MACE-MPA-0 (machine-learned potential) run on monoclinic ordered BaCaSnAs1.5P0.5 [Cm, #8] finished: bulk modulus = 35 GPa
SG4 run on tetragonal ScIrAu2 [P4/mmm, #123], hafnium-on-scandium substitution, 1 in 8 (remark: doubtful: it includes the strain energy of another functional's geometry) finished: substitution energy = 0.27 eV
DFT (LDA) run on K2PtCl6-type rubidium hexachlorotitanate(IV) finished: volume = 24.3 Å³/atom [measured: volume = 27.13 Å³/atom (diffraction)]
SevenNet-l3i5 (machine-learned potential) run on orthorhombic Pu (plutonium) [Fddd, #70], (010) facet, 9.7 Å film finished: surface energy = 0.81 J/m2